C2 Cu1 N2 Se2 (space group C2/m) by HSE06+D3(BJ) => magnetic moment 0.14 μ_B/atom
Co3 Fe1 Ge1 (space group Cmcm), under an applied pressure of 6 GPa by DFT-LDA => magnetic moment 1.26 μ_B/atom
Hf1 Te6 Ti1 V1 (space group P3m1) by vdW-DF-C09 => magnetic moment 0.14 μ_B/atom
Ag2 Cu2 O3 (space group I4_1/amd) by PBEsol+U (remark: doubtful) => magnetic moment 0.29 μ_B/atom
Fe1 K2 O6 Ru1 (space group R3m), uniaxial ε_[0001] = -1.5%, ε⊥ = 0 by OFR2 => magnetic moment 0.16 μ_B/atom
Al4 Co1 Nb2 (space group Cm), magnetic ordering: ferromagnetic by hybrid DFT (HSE06) => magnetic moment 0.26 μ_B/atom
F6 Mo1 Pb1 (space group P312), uniaxial ε_[0001] = +3%, ε⊥ = 0 by DFT (PBEsol) => magnetic moment 0.25 μ_B/atom
Sc4RhCo2Cd (space group R-3m) by DFT (PBEsol) => magnetic moment 0.04 μ_B/atom
Cu1 Ge1 Tm1 (space group P6_3mc) by HISS => magnetic moment 0.67 μ_B/atom
Ni2 Si1 (space group Fm-3m), in the Pd2Si lattice by DFT (PBEsol) => magnetic moment 0.00 μ_B/atom
Al1 Pt1 V1 (space group P6_3/mmc) by AM05+SOC => magnetic moment 0.12 μ_B/atom
Cr1 H6 Li3 (space group C2/m) by DFT-LDA => magnetic moment 0.30 μ_B/atom
Te3 Ti1 (space group P4/mmm) by SCAN+rVV10 => magnetic moment 0.51 μ_B/atom
Cl6 Mn1 Rh1 (space group C2), parallel spin alignment by BEEF-vdW => magnetic moment 0.50 μ_B/atom
Ge1 Mn3 (space group Pm-3m), parallel spin alignment by OFR2 => magnetic moment 1.36 μ_B/atom [observed: Ge1 Mn3 (D0_22, I4/mmm): saturation moment per atom 0.23 μB (298 K, composition Mn3.4Ge)]
Heusler FeCo2Ge (space group Fm-3m), +2% (001) biaxial strain, out-of-plane dimension fixed by mBEEF => magnetic moment 1.50 μ_B/atom [observed: unstrained FeCo2Ge (Fm-3m): saturation moment per atom 1.427 μB (polycrystal, 1.8 K, VSM)]